Simulation summary

[PET-OMat-S (machine-learned potential)] YAuAg (Cmcm, No. 63): formation energy = -0.65 eV per atom
[DSH] SrHOBr (P3m1, No. 156): calculated band-gap energy = 7.23 eV
[DD-r²SCANH] In₃GaAl₂N₆ (P3m1, No. 156): calculated smallest direct gap = 1.966 eV
[SCAN] GeSi₃C₃Sn (Pmm2, No. 25) (remark: doubtful: it includes the strain energy of another functional's geometry): formation energy = 0.13 eV per atom
[r2SCAN] Cr₃WSb₈ (P422, No. 89), ε_biax = -3.6% in the (110) plane: lowest optical-branch frequency at the BZ center (negative for an imaginary mode) = 41.15 cm⁻¹
[PBEsol] RuCu (Pmma, No. 51): lowest optical-branch frequency at the BZ center (negative for an imaginary mode) = 124.5 cm⁻¹
[r2SCAN] GaAl₃PSb₃ (Pm, No. 6): volume = 26.9 Å3/atom
[Stillinger-Weber (force field)] CdZnSeTe (I2₁2₁2₁, No. 24), pressure: 8 GPa (remark: without LO-TO splitting): maximum zone-center phonon frequency (no LO-TO splitting) = 330 cm⁻¹
[r2SCAN] Ta₃Mo₂Co (P4/mmm, No. 123): formation energy = -0.12 eV per atom
[PBEsol] La₂Y₃LiS₈ (P1, No. 1): formation energy = -2.11 eV per atom
[PBEsol] Na2InAlS4 (I-4): volume = 24.1 Å3/atom
[r²SCAN+D3(BJ)-ATM] BaCu₂TiTe₃Se (P1, No. 1): formation energy = -0.87 eV per atom
[HSE06] SnO₂ (C2/m, No. 12): calculated band-gap energy = 2.96 eV; vs experimental value: SnO2 (rutile, P42/mnm): band gap 3.5 eV
[r²SCAN+D4] Ca₃SiO (Imma, No. 74), uniaxial [010] strain of -3.6%, laterally clamped: calculated band-gap energy = 0.00 eV; vs experimental value: unstrained Ca3SiO (Imma): band gap 0.87 eV (powder, diffuse reflectance)
[WC] In3AlP2As2 (R3m): calculated band-gap energy = 0.46 eV
[G0W0+BSE] 4H-ZnS (P63mc): RI at 589 nm (incl. excitons) = 2.477; vs experimental value: ZnS (sphalerite, F-43m): refractive index 2.368 (visible)
[HSE06] Cs2MgI4 (I4/mmm): calculated band-gap energy = 3.52 eV
[HISS] SrZn₂In (F4̄3m, No. 216): volume = 23.4 Å3/atom
[r²SCAN+D3(BJ)] Ga₂NP (Cm, No. 8): volume = 15.4 Å3/atom
[LAK] Sr₂OS (R3̄m, No. 166): formation energy = -2.64 eV per atom
[r2SCAN] Lu₅InWO₁₂ (P1, No. 1): lowest optical-branch frequency at the BZ center (negative for an imaginary mode) = 75.13 cm⁻¹, ε∞ (isotropic average) = 4.423, directionally averaged long-wavelength refractive index = 2.103
[r²SCAN+rVV10] SrSe₄ (Cmmm, No. 65): calculated band-gap energy = 0.00 eV
[HISS] In₄SbN₃ (Pm3̄m, No. 221) (remark: doubtful: the k-mesh, or the interpolation on it, may be too coarse): mean density of states in a window of roughly ±0.2 eV centred on EF = 0.201 states/eV per atom
[HSE06] MgCdHgMnO4 (Cm) (remark: not the ground state; doubtful: it includes the strain energy of another functional's geometry): formation energy = -1.40 eV per atom
[PBEsol] LuSbSe (I4/mmm, No. 139), fixed ScSbSe cell (remark: doubtful: differences from other cells or methods may come from unequal k-meshes, smearings or other settings): lowest optical-branch frequency at the BZ center (negative for an imaginary mode) = 52.77 cm⁻¹
[HSEsol] SrZn2AlSi (Imm2) (remark: without LO-TO splitting): maximum zone-center phonon frequency (no LO-TO splitting) = 352 cm⁻¹
[PBEsol] Cu₂Al₂Te₃Se (C2, No. 5): formation energy = -0.36 eV per atom
[HSE06] V4CN3 (Cmm2) (remark: doubtful: it includes the strain energy of another functional's geometry): formation energy = -1.02 eV per atom
[MS1] TiNb₂Pt (P4₂/mmc, No. 131): mean density of states in a window of roughly ±0.2 eV centred on EF = 0.671 states/eV per atom
[vdW-DF-cx] AuAgCu₂ (P4/mmm, No. 123): formation energy = 0.00 eV per atom
[PET-OMat-S (machine-learned potential)] TaNb₅Ir₂ (I4/mmm, No. 139) (remark: without LO-TO splitting): maximum zone-center phonon frequency (no LO-TO splitting) = 231 cm⁻¹
[HSE06] SrCaZnTeO₆ (Cm, No. 8) (remark: doubtful): hole effective mass mh* harmonically averaged over directions = 1.242 m₀